According to DFT (PBE), the (010) face of MoTiZnO<sub>6</sub> (Cm) (7.3-Å-thick slab) has an electron affinity χ of 4.32 eV.
According to HSEsol, the (010) face of SnHfO<sub>4</sub> (Pnc2) (9.8-Å-thick slab) has an electron affinity χ of 4.86 eV.
According to r2SCAN meta-GGA, the (11-20) face of Si<sub>2</sub>GeSn (P3m1) (6.1 Å film with H-terminated surfaces) has an electron affinity χ of 3.05 eV.
At the HSE06@PBE level, a two-dimensional crystal of orthorhombic SnSe (Pnma) (thickness of 4 layers) shows an electron affinity χ of 3.44 eV. As measured, SnSe (orthorhombic (GeS-type, Pnma)) has an electron affinity of 4.03 eV ((100) face, photoemission plus optical absorption).